DFT-r2SCAN predicts that a neutral hafnium vacancy (V_{Hf}) in BaHfAs2 in P63/mmc (32-atom cell) has a density of electronic states g(E) within roughly 0.4 eV on either side of the Fermi level of 0.316 states/eV per atom. Measurements on CuRh2O4 (I41/amd) find an ordered moment of 0.56 μB (for Cu, reduced by quantum fluctuations, at 4 K, by neutron diffraction, on a powder). DFT-PBEsol predicts that cubic spinel CuRh2O4 has a density of electronic states g(E) within roughly 0.4 eV on either side of the Fermi level of 0.891 states/eV per atom, a degree of spin polarisation around E_F of -17.12 % and a maximum spin magnetic moment on a single atom of 0.216 Bohr magnetons.